Simulation summary

Task: estimate the r2SCAN result for Ga2IrNb5 (#139).
Answer: calculated density 9.923 g/cm³, mean nearest-neighbour distance 2.790 angstrom, a-axis lattice constant 4.775 angstrom, c-axis lattice parameter 11.69 angstrom and mean Nb-site bond distance (CN = 14) 2.983 angstrom

Q: What does r2SCAN give for AuGeSb (#216) (uniaxial strain ε = +2% along [110])?
A: The calculated density is 9.230 g/cm³, the mean nearest-neighbour distance is 2.813 angstrom, the shortest Au–X distance (X in the first shell) is 2.806 angstrom, the longest Au–X distance (X = first-shell neighbor) is 2.871 angstrom and the average transverse strain is -0.829 %.

Task: estimate the r2SCAN result for InZr2C MAX phase (#194).
Answer: calculated density 6.974 g/cm³, mean nearest-neighbour distance 2.522 angstrom, a-axis lattice constant 3.363 angstrom, c-axis lattice parameter 15.04 angstrom and mean In-site bond distance (CN = 6) 3.184 angstrom
In the lab, it shows a density of 7.1 g/cm³ (theoretical density from lattice parameters) and a = 3.349 Å (powder, X-ray diffraction).

Q: What does r2SCAN+D3(BJ) give for Re2SSeTe2 (#160)?
A: The calculated density is 9.541 g/cm³, the mean nearest-neighbour distance is 2.531 angstrom, the a-axis lattice constant is 3.331 angstrom, the c-axis lattice parameter is 40.15 angstrom and the mean Re-site bond distance (CN = 6) is 2.585 angstrom.

Task: estimate the r2SCAN result for Cr3Fe2O12 (#14) (remark: not the ground state).
Answer: calculated density 3.149 g/cm³, mean nearest-neighbour distance 1.675 angstrom, a-axis lattice constant 8.791 angstrom, cell parameter along the b axis 9.002 angstrom, c-axis lattice parameter 14.99 angstrom and conventional unit-cell parameter β 125.2 °

Q: What does PBEsol give for LaRuCoSi2 (I-4m2)?
A: The calculated density is 7.155 g/cm³, the mean nearest-neighbour distance is 2.499 angstrom, the a-axis lattice constant is 4.057 angstrom, the c-axis lattice parameter is 10.02 angstrom and the mean Co-site bond distance (CN = 4) is 2.331 angstrom.

Q: What does r2SCAN+rVV10 give for W2TiO6 (P-6m2)?
A: The calculated density is 8.149 g/cm³, the mean nearest-neighbour distance is 2.017 angstrom, the a-axis lattice constant is 2.825 angstrom, the c-axis lattice parameter is 15.08 angstrom and the mean O-site bond distance (CN = 3) is 2.017 angstrom.

Q: What does r2SCAN give for WNb10 (#12)?
A: The calculated density is 9.451 g/cm³, the mean nearest-neighbour distance is 2.811 angstrom, the a-axis lattice constant is 13.52 angstrom, the cell parameter along the b axis is 4.663 angstrom, the c-axis lattice parameter is 7.143 angstrom and the conventional unit-cell parameter β is 119.7 °.

Task: estimate the r2SCAN result for CuCo3W2 (#166).
Answer: calculated density 13.54 g/cm³, mean nearest-neighbour distance 2.481 angstrom, a-axis lattice constant 4.671 angstrom, c-axis lattice parameter 11.84 angstrom and mean W-site bond distance (CN = 16) 2.801 angstrom

Task: estimate the r2SCAN result for SnV3C (#63).
Answer: calculated density 6.918 g/cm³, mean nearest-neighbour distance 2.167 angstrom, a-axis lattice constant 3.073 angstrom, cell parameter along the b axis 11.08 angstrom, c-axis lattice parameter 7.994 angstrom and mean Sn-site bond distance (CN = 8) 2.785 angstrom

Q: What does r2SCAN give for CsInTlBi (R3m)?
A: The calculated density is 6.572 g/cm³, the mean nearest-neighbour distance is 3.353 angstrom and the mean In-site bond distance (CN = 6) is 3.490 angstrom.

Q: What does PBEsol give for Al2Ag2Co (#160) (ferromagnetic (11-20) sheets with alternating magnetization)?
A: The calculated density is 7.433 g/cm³ and the mean nearest-neighbour distance is 2.602 angstrom.

Task: estimate the r2SCAN result for AgAuNi2Sb4 (#10).
Answer: calculated density 9.227 g/cm³, mean nearest-neighbour distance 2.657 angstrom, a-axis lattice constant 5.479 angstrom, cell parameter along the b axis 4.158 angstrom, c-axis lattice parameter 7.182 angstrom and conventional unit-cell parameter β 90.01 °

Q: What does r2SCAN give for VMo2WO8 (#10)?
A: The calculated density is 7.193 g/cm³, the mean nearest-neighbour distance is 1.945 angstrom, the a-axis lattice constant is 4.849 angstrom, the cell parameter along the b axis is 2.727 angstrom, the c-axis lattice parameter is 9.685 angstrom and the conventional unit-cell parameter β is 90.38 °.

Task: estimate the r2SCAN result for LuSe2 (#12).
Answer: calculated density 6.854 g/cm³, mean nearest-neighbour distance 2.651 angstrom, a-axis lattice constant 14.59 angstrom, cell parameter along the b axis 4.057 angstrom, c-axis lattice parameter 5.535 angstrom and conventional unit-cell parameter β 99.91 °

Task: estimate the r2SCAN result for ordered Al0.5Ga1.5Te3 (#148).
Answer: calculated density 5.977 g/cm³, mean nearest-neighbour distance 2.807 angstrom, a-axis lattice constant 6.996 angstrom, c-axis lattice parameter 19.70 angstrom and mean first-shell distance ⟨R⟩ for the Ga site 2.902 angstrom

Q: What does PBEsol give for V3Fe2 (P4/mmm)?
A: The calculated density is 7.542 g/cm³, the mean nearest-neighbour distance is 2.467 angstrom, the a-axis lattice constant is 2.864 angstrom, the c-axis lattice parameter is 14.20 angstrom and the mean Fe-site bond distance (CN = 8) is 2.467 angstrom.

Task: estimate the r2SCAN result for ZrSc4Se (#15).
Answer: calculated density 3.990 g/cm³, mean nearest-neighbour distance 2.718 angstrom, a-axis lattice constant 15.86 angstrom, cell parameter along the b axis 5.972 angstrom, c-axis lattice parameter 6.367 angstrom and conventional unit-cell parameter β 104.9 °

Q: What does PBEsol give for GaV3Mn2S8 (#166) (remark: not the ground state)?
A: The calculated density is 3.907 g/cm³, the mean nearest-neighbour distance is 2.342 angstrom, the a-axis lattice constant is 6.970 angstrom, the c-axis lattice parameter is 17.85 angstrom and the mean V-site bond distance (CN = 6) is 2.411 angstrom.

Task: estimate the r2SCAN result for Mo2Al2VC5 (#160).
Answer: calculated density 6.062 g/cm³, mean nearest-neighbour distance 2.112 angstrom, a-axis lattice constant 3.000 angstrom, c-axis lattice parameter 37.62 angstrom and mean V-site bond distance (CN = 6) 2.087 angstrom

Task: estimate the HSE06 result for Ag5S2Cl (C2/m).
Answer: calculated density 6.167 g/cm³, mean nearest-neighbour distance 2.528 angstrom, a-axis lattice constant 6.864 angstrom, cell parameter along the b axis 6.948 angstrom, c-axis lattice parameter 7.988 angstrom and conventional unit-cell parameter β 115.4 °

Task: estimate the r2SCAN result for CdIr2Sc (#225).
Answer: calculated density 13.53 g/cm³, mean nearest-neighbour distance 2.785 angstrom, a-axis lattice constant 6.431 angstrom and mean Cd-site bond distance (CN = 8) 2.785 angstrom

Q: What does HSE06 give for CdNa4As2 (#166)?
A: The calculated density is 2.929 g/cm³, the mean nearest-neighbour distance is 2.779 angstrom, the a-axis lattice constant is 5.135 angstrom, the c-axis lattice parameter is 26.38 angstrom and the mean first-shell distance ⟨R⟩ for the Na site is 3.287 angstrom.

Task: estimate the HSE06 result for Y3O4Br (#123).
Answer: calculated density 4.938 g/cm³, mean nearest-neighbour distance 2.354 angstrom, a-axis lattice constant 3.901 angstrom, c-axis lattice parameter 9.074 angstrom and mean first-shell distance ⟨R⟩ for the Y site 2.266 angstrom

Q: What does r2SCAN give for Ga2In2NSb3 (#156)?
A: The calculated density is 5.654 g/cm³, the mean nearest-neighbour distance is 2.518 angstrom, the a-axis lattice constant is 4.235 angstrom, the c-axis lattice parameter is 14.15 angstrom and the mean N-site bond distance (CN = 4) is 2.391 angstrom.

Task: estimate the r2SCAN+rVV10 result for ReSnTe4 (#12).
Answer: calculated density 7.868 g/cm³, mean nearest-neighbour distance 2.745 angstrom, a-axis lattice constant 13.65 angstrom, cell parameter along the b axis 3.981 angstrom, c-axis lattice parameter 7.355 angstrom and conventional unit-cell parameter β 120.5 °

Task: estimate the r2SCAN result for ZrGeSi2O8 (#143).
Answer: calculated density 2.576 g/cm³, mean nearest-neighbour distance 1.653 angstrom, a-axis lattice constant 5.279 angstrom, c-axis lattice parameter 9.294 angstrom and mean Zr-site bond distance (CN = 4) 1.952 angstrom

Task: estimate the r2SCAN result for HfGeO4 (#12).
Answer: calculated density 6.867 g/cm³, a-axis lattice constant 11.89 angstrom, cell parameter along the b axis 3.854 angstrom, c-axis lattice parameter 7.145 angstrom, conventional unit-cell parameter β 111.4 ° and mean Hf-site bond distance (CN = 6) 2.077 angstrom

Q: What does r2SCAN give for Cu2PdIr3 (#99)?
A: The calculated density is 16.57 g/cm³, the mean nearest-neighbour distance is 2.604 angstrom, the a-axis lattice constant is 2.723 angstrom, the c-axis lattice parameter is 10.95 angstrom and the mean Pd-site bond distance (CN = 12) is 2.750 angstrom.

Q: What does PBEsol give for gamma′-AlNi3 (biaxially strained by -1% in the (001) plane)?
A: The calculated density is 7.798 g/cm³, the mean nearest-neighbour distance is 2.463 angstrom, the shortest Al–X distance (X in the first shell) is 2.463 angstrom, the longest Al–X distance (X = first-shell neighbor) is 2.491 angstrom and the strain perpendicular to the (001) plane is 1.232 %.
When unstrained AlNi3 (Pm-3m) is measured, the density is 7.293 g/cm³ (X-ray).

Q: What does PBEsol give for Ir2V3 (#123)?
A: The calculated density is 13.40 g/cm³, the mean nearest-neighbour distance is 2.587 angstrom, the a-axis lattice constant is 2.795 angstrom, the c-axis lattice parameter is 17.05 angstrom and the mean Ir-site bond distance (CN = 8) is 2.644 angstrom.

Q: What does r2SCAN give for TlTiBr6 (#148)?
A: The calculated density is 4.957 g/cm³, the mean nearest-neighbour distance is 2.574 angstrom, the a-axis lattice constant is 6.772 angstrom, the c-axis lattice parameter is 18.51 angstrom and the mean Tl-site bond distance (CN = 6) is 3.002 angstrom.